compound; space group; method; result; experiment
CaFeAs2; P21/m; GGA-PBEsol; "density 5.51 g/cm³; states at Fermi level 0.30 per eV per atom"; -
monoclinic ZrO₂; -; HSE; calculated band gap 5.21 eV; band gap = 5.5 eV